Simulation summary

crystal & symmetry & system & functional & V/N [Å³/atom] & observed \\
\hline
Ga3AsSb2 & Imm2, no. 44 & - & PBE+D3(BJ) & 27.2 & - \\
TaNb3As2P2 & Cm, no. 8 & ε_[100] = +1.6%, uniaxial & PBE & 16.9 & - \\
WMo & Imma, no. 74 & ε_[010] = -2.4%, uniaxial & PET-MAD-S 1.6 (machine-learned potential) & 15.7 & - \\
NbIr & Pmma & - & SevenNet-l3i5 (machine-learned potential) & 16.3 & NbIr (P4/mmm): volume 15.68 Å³/atom (diffraction) \\
GaAlP2 & R3m, no. 160 & biaxial ε∥ = +3%, (0001) plane & MACE-MPA-0 (machine-learned potential) & 21.7 & - \\
MoSe3 & Pm-3m, no. 221 & - & r2SCAN & 29.8 & - \\
Sc2Y2Al3N7 & Cm & - & PET-OMAD-S (machine-learned potential) & 11.3 & - \\
WMoS2Se2 & P3m1, no. 156 & biaxial ε∥ = -1.5%, (0001) plane & GFN1-xTB (tight binding) & 17.6 & - \\